Simulation summary

cubic Sm3AgC (No. 221) by r2SCAN (remark: 4f moments left out; the magnetic order is undecided) -> net moment 0.16 μB per atom
orthorhombic Hf6Zr2Co (No. 38) by r2SCAN -> volume 21.4 Å³ per atom
hexagonal MnO (No. 194), start: HSE06 by spin-polarised G0W0@HSE06 (with PBE+U's spin-orbit coupling added) -> band gap by G0W0 from HSE06 with spin-orbit coupling 2.83 eV, splitting of the conduction edge between the spins by G0W0 from HSE06 with spin-orbit coupling 0.00 eV, margin from the conduction edge up to the lowest empty d level by G0W0 from HSE06 with spin-orbit coupling 2.91 eV
tetragonal Sr2CoFeO6 (No. 136) by r²SCAN+U -> volume 11.4 Å³ per atom
tetragonal Cd2SiS4 (No. 121) by r2SCAN -> net moment 0.00 μB per atom
tetragonal CsBa2Fe2F11 (No. 139) by r²SCAN+U -> net moment 0.00 μB per atom
hexagonal Na3P (P63/mmc) by r2SCAN -> theoretical band gap 0.98 eV
cubic Tm4Ag9In3 (No. 221) by PBE -> density 9.95 g/cm³, energy above competing phases 15 meV/atom, states at Fermi level 0.39 per eV per atom
rhombohedral Tb2S3 (No. 167) by HSE06 (remark: 4f levels left out) -> theoretical band gap 3.33 eV
tetragonal CsPb2Cl5 by r²SCAN+rVV10 -> density 5.08 g/cm³, energy above competing phases -20 meV/atom, cohesive energy 3.40 eV/atom
monoclinic ScUO4 (No. 13) by r2SCAN -> largest atomic moment 0.89 μB, magnetisation 0.00 T, lead of parallel spins over the best other order -1 meV per magnetic atom
cubic Ag3TaS4 (No. 215), start: r²SCAN by G0W0@r²SCAN -> least direct gap by G0W0 from r2SCAN 3.70 eV, excess of the least direct gap over the band gap by G0W0 from r2SCAN 0.82 eV
hexagonal LiBaBi (No. 194) by r2SCAN -> theoretical least direct gap 1.07 eV
BiAsO3 (P21/m) by PBE -> density 7.13 g/cm³, energy above competing phases 41 meV/atom, cohesive energy 4.17 eV/atom
hexagonal BaPt4Au (No. 187) by r2SCAN -> energy of formation -0.56 eV per atom
trigonal FeBe2H6 (No. 162) by r2SCAN -> theoretical band gap 0.64 eV
monoclinic Ag2FeCrO4 (No. 10) by r2SCAN -> net moment 0.25 μB per atom
cubic Rb2RaMgBr6 (No. 225) by r2SCAN -> electronic permittivity by r2SCAN 2.74
rhombohedral YOCl by r2SCAN -> density 3.90 g/cm³, energy above competing phases -101 meV/atom, cohesive energy 6.19 eV/atom
hexagonal YScPd (No. 189) by r2SCAN -> density 5.77 g/cm³, energy above competing phases 21 meV/atom, cohesive energy 4.72 eV/atom, states at Fermi level 1.12 per eV per atom
hexagonal CaMg2(SO4)3 (No. 176), start: r²SCAN by G0W0@r²SCAN -> least direct gap by G0W0 from r2SCAN 9.85 eV, excess of the least direct gap over the band gap by G0W0 from r2SCAN 0.10 eV
PdAuSb4 (Amm2) by r2SCAN -> net moment 0.00 μB per atom
triclinic SrCoMnThO6 (No. 2), element: Co by PBEsol+U+V (U and V by linear response) -> largest moment of an atom by PBEsol+U+V 2.96 μB
monoclinic KSbB2O6 (No. 9) by HSE06 -> theoretical band gap 5.02 eV
rhombohedral BiSbTeSe2 (No. 160) by r²SCAN+D3 -> volume 29.9 Å³ per atom
InSBr (Pmmn) by r²SCAN+rVV10 -> volume 26.1 Å³ per atom
CsTiF4 (P4/nmm) by r2SCAN -> theoretical band gap 1.14 eV
tetragonal K2Ti3F12 (No. 107) by r²SCAN+U -> density 2.80 g/cm³, energy above competing phases 72 meV/atom
orthorhombic LuBiF6 (No. 31) by r2SCAN -> volume 12.9 Å³ per atom
L10 TiGa (P4/mmm) by r2SCAN -> density 6.33 g/cm³, energy above competing phases -18 meV/atom, cohesive energy 4.29 eV/atom, states at Fermi level 0.61 per eV per atom
cubic Sr2MnTiO6 (No. 225) by r2SCAN -> net moment 0.00 μB per atom
monoclinic CuCl2 (No. 15) by r²SCAN+rVV10 -> largest atomic moment 0.57 μB, magnetisation 0.00 T, lead of parallel spins over the best other order -3.3 meV per magnetic atom [measured: CuCl2 (C2/m): ordered moment = 0.5 μB (for Cu, at 2 K, by neutron diffraction, on a powder)]